{"compound": "SnSi5", "space_group": "P3m1", "system": "-1.5% biaxial strain in the (0001) plane", "method": "HSE", "computed band gap [eV]": 0.40}
{"compound": "CdIn4As4S", "space_group": "R3m", "system": "on the lattice of CdIn4Sb4S", "method": "HSE", "computed band gap [eV]": 0.00}
{"compound": "AgPb2Br5", "space_group": "C2/c", "system": "at 1 GPa", "method": "optB86b-vdW", "computed band gap [eV]": 1.87}
{"compound": "Hf2CuAl", "space_group": "Amm2", "method": "BLYP", "computed band gap [eV]": 0.00}
{"compound": "SrZn2N2", "space_group": "P-3m1", "method": "TPSSh", "computed band gap [eV]": 1.18, "lab value": "band gap 1.6 eV (powder)"}
{"compound": "In4Te2SeS", "space_group": "R3m", "method": "HSE06+D3", "computed band gap [eV]": 0.97}
{"compound": "Nb2WAlC2", "space_group": "P63mc", "method": "MS2", "computed band gap [eV]": 0.00}
{"compound": "NiAgCu3", "space_group": "Imm2", "method": "AM05", "computed band gap [eV]": 0.00}
{"compound": "Bi4Te3O4", "space_group": "Amm2", "method": "HSE12+SOC", "computed band gap [eV]": 0.00}
{"compound": "Cu2GeS2Se", "space_group": "Imm2", "method": "WC", "computed band gap [eV]": 0.00}
{"compound": "SrCaYAgSe4", "space_group": "P2/m", "system": "-1.6% biaxial strain in the (001) plane", "method": "HSE", "computed band gap [eV]": 1.70}
{"compound": "Ti3Ir2Ga3", "space_group": "P-62m", "system": "on the lattice of Ti3Co2Ga3", "method": "HSE", "computed band gap [eV]": 0.00}
{"compound": "CaO2", "space_group": "Pna21", "method": "HSE", "computed band gap [eV]": 5.81}
{"compound": "K3Ag3P2", "space_group": "R-3m", "method": "HSE", "computed band gap [eV]": 1.81}
{"compound": "KLuTe2", "space_group": "R-3m", "method": "HSE", "computed band gap [eV]": 2.08}
{"compound": "ZnNi2V2O8", "space_group": "Cmce", "method": "DD-r2SCANH", "computed band gap [eV]": 4.04}